Calculated properties

## Sr3MnTa2O9 in P-3m1
PBE+U results
ΔH_f: -3.28 eV per atom

## TiS3 in P2_1/m, +1.5% biaxial strain in (001), no Poisson relaxation
GFN1-xTB (tight binding) results
remark: doubtful
calculated smallest valence-to-conduction band gap at the same k-point: 0.658 eV
lab value: unstrained TiS3 (P21/m): band gap = 0.9 eV (77 K, photocurrent spectroscopy)

## BVS4 in Cmmm, under 15 GPa pressure
PBEsol results
atomic volume: 13.5 Å³ per atom

## CdPb2CuO4 in Pmm2, under 6 GPa pressure
r²SCAN+rVV10 results
DOS within ~0.2 eV of E_F: 0.047 states/eV per atom
spin polarization ratio near the Fermi energy: 46.68 %
largest local magnetic moment (spin contribution): 0.552 μB

## Rb5AgTe3 in P-62m
PBEsol results
remark: without LO-TO splitting
top zone-centre optical mode: 137 cm-1

## Al4PAs3 in Cm
GFN1-xTB (tight binding) results
atomic volume: 21.5 Å³ per atom

## tetragonal GeO2
r2SCAN results
calculated smallest valence-to-conduction band gap at the same k-point: 2.289 eV
lab value: band gap = 4.68 eV (rutile)

## Ba2NiMoSe6 in Fm-3m, under 6 GPa pressure
WC results
DOS within ~0.2 eV of E_F: 0.796 states/eV per atom